hybrid DFT (HSE06) predicts that TlPb2SbTe4 [Cmmm] has a calculated least direct gap of 0.53 eV.

hybrid DFT (HSE06) gives NaZrNSe [Pmmn] a calculated least direct gap of 2.04 eV.

hybrid DFT (HSE06) gives 6R-PbI2 a calculated least direct gap of 2.91 eV. Measurements on PbI2 (P-3m1) find a band gap of 2.55 eV.

DFT (r2SCAN) gives Li2CaZn2As2 [R-3m] a calculated least direct gap of 0.11 eV.

hybrid DFT (HSE06) gives AlI3 [P21/c] a calculated least direct gap of 4.02 eV.

DFT (r2SCAN) predicts that Sr4SnW2O12 [R-3] has a calculated least direct gap of 3.81 eV.

hybrid DFT (HSE06) predicts that Bi2MgTiO6 [P2_1/c] has a calculated least direct gap of 3.59 eV.

hybrid DFT (HSE06) predicts that PbFCl-type BaBrF has a calculated least direct gap of 6.09 eV. In the lab, it shows an optical gap of 7.6 eV (excitation spectrum threshold).

r2SCAN+rVV10 predicts that Cs2PtC2 [P-3m1] has a calculated least direct gap of 1.43 eV.

DFT (r2SCAN) predicts that CdThN2 [R-3m] has a calculated least direct gap of 1.88 eV.

hybrid DFT (HSE06) predicts that Na2SrS2 [P-3m1] has a calculated least direct gap of 4.02 eV.

PBE0 predicts that Mg2ZnTeO6 [P-1] has a calculated least direct gap of 5.15 eV and a density of 5.02 g/cm³.

DFT (r2SCAN) predicts that Ba2NbO3N [Imm2] has a calculated least direct gap of 2.45 eV.

hybrid DFT (HSE06) predicts that TlNbOF4 [Pbcm] has a calculated least direct gap of 4.18 eV and a calculated band gap with spin-orbit coupling of 4.07 eV.

hybrid DFT (HSE06) predicts that Li2TiTe3 [C2/m] has a calculated least direct gap of 0.80 eV.

hybrid DFT (HSE06) gives KCuP3 [Fmmm] a calculated least direct gap of 0.61 eV.

hybrid DFT (HSE06) predicts that SrInON [P6_3mc] has a calculated least direct gap of 1.84 eV.

DFT (r2SCAN) predicts that Ba2LaNbO6 [C2/m] has a calculated least direct gap of 3.71 eV.

DFT-PBE gives TeO2 [P2_1/c] a calculated least direct gap of 2.48 eV. Experiment gives TeO2 (alpha-TeO2 (paratellurite), P41212) a smallest direct gap of 3.79 eV (powder, diffuse reflectance spectroscopy).

hybrid DFT (HSE06) predicts that AuI2Cl [P-42_1m] has a calculated least direct gap of 1.40 eV.

hybrid DFT (HSE06) predicts that ThRuTe [F-43m] has a calculated least direct gap of 1.10 eV.

hybrid DFT (HSE06) predicts that K2TiO3 [Cmc21] has a calculated least direct gap of 5.57 eV.

r2SCAN+rVV10 predicts that NaBi(IO3)4 [P2_12_12] has a calculated least direct gap of 3.35 eV.

hybrid DFT (HSE06) gives RbCuTe [Pmma] a calculated least direct gap of 1.99 eV.

HSE06+D3 gives LiCaSb [Pnma] a calculated least direct gap of 0.97 eV and a density of 4.14 g/cm³.

hybrid DFT (HSE06) gives Sr2MgP2 [Cmc21] a calculated least direct gap of 2.21 eV.

DFT (r2SCAN) predicts that MoSe2O7 [P1] has a calculated least direct gap of 2.73 eV.

hybrid DFT (HSE06) gives TlF [Fm-3m] a calculated least direct gap of 3.02 eV.

hybrid DFT (HSE06) gives wurtzite ZnTe [P6_3mc] a calculated least direct gap of 2.18 eV, a density of 5.51 g/cm³ and an energy above competing phases of 5 meV/atom. Measurements on ZnTe (F-43m) find a density of 5.72 g/cm³. Measurements on ZnTe (P63mc) find a band gap of 2.3 eV (nanostructure, micro-photoluminescence of single nanowires at room temperature).

hybrid DFT (HSE06) gives BaSrBiTaO6 [R3] a calculated least direct gap of 3.80 eV, a calculated band gap with spin-orbit coupling of 3.24 eV, a density of 7.69 g/cm³ and an energy above competing phases of 53 meV/atom.

hybrid DFT (HSE06) gives K3NaH4 [R-3m] a calculated least direct gap of 4.54 eV.

hybrid DFT (HSE06) gives PtO2 [Fd-3m] a calculated least direct gap of 3.54 eV.